Simulation summary

Li2ZnScInSe4S (space group Cm) by DFT-HSE06 (remark: doubtful: it includes the strain energy of another functional's geometry) => energy of mixing from Li2ZnIn2Se4S and Li2ZnSc2Se4S in the Cm structure -8.166 meV/atom
Au5Cu (space group P4/mmm) by r²SCAN+SOC => density of states within about 0.2 eV of the Fermi level 0.303 states/eV per atom
Na4BeAs2 (space group No. 166) by DFT-PBEsol (remark: without LO-TO splitting) => top optical phonon 801 cm-1
YCuAl (space group No. 189) by DFT-r2SCAN => lattice constant a 7.156 Å, lattice constant c 3.858 Å, density 5.225 g/cm³, mean distance to the nearest neighbour 2.725 Å; vs measured: a = 7.046, c = 4.038 Å (hexagonal ZrNiAl type, 300 K, powder XRD)
WAgNi4 (space group No. 216) by DFT-r2SCAN => density 12.06 g/cm³, mean distance to the nearest neighbour 2.471 Å, lattice constant a 6.618 Å, mean distance from the Ag site to its 16 nearest neighbours 2.775 Å
Hf2S2SeTe (space group No. 156) by r²SCAN+rVV10 => energy of formation -1.55 eV/atom
stannite Cu2ZnSiTe4, biaxially strained by -1.2% in the (100) plane by HISS+SOC => calculated smallest direct gap 1.286 eV, energy relative to the unstrained cell 1.897 meV/atom, mean in-plane stress, positive in tension -0.960 GPa; vs measured: unstrained Cu2ZnSiTe4 (tetragonal, I-42m): band gap 1.47 eV
La6InPb3 (space group No. 25) by HISS (remark: doubtful: it relaxed to a cell whose proportions differ from the given one's by over 8%) => volume 34.6 Å³/atom
Cs6OTe2 (space group No. 164) by DFT-r2SCAN => energy of formation -1.24 eV/atom
YAu2Si2 (space group No. 139) by r²SCAN+rVV10 => energy of formation -0.61 eV/atom
KSnP (space group No. 160) by DFT (LDA) => energy of formation -0.42 eV/atom
TiHg (space group No. 51) by PBEsol+DMFT => largest lasting moment of a d shell in the paramagnet 0.728 μB, largest instantaneous moment of a d shell 1.847 μB, mass enhancement of the quasiparticles 1.800
SnSiO4 (space group Cmmm), +1.5% shear strain between [001] and [010] by PET-OMat-S (machine-learned potential) => mean lattice thermal conductivity at 300 K 22.96 W/(m K), mean lattice thermal conductivity at 300 K with a single isotope of each element 23.75 W/(m K)
LaTeCl (space group No. 129) by LC-ωPBE => calculated band gap 5.66 eV
CaMgSn2O6 (space group R3) by MACE-MPA-0 (machine-learned potential) => bulk modulus 129 GPa
Hf2ZrTe5Se (space group No. 8) by optB88-vdW => volume 30.9 Å³/atom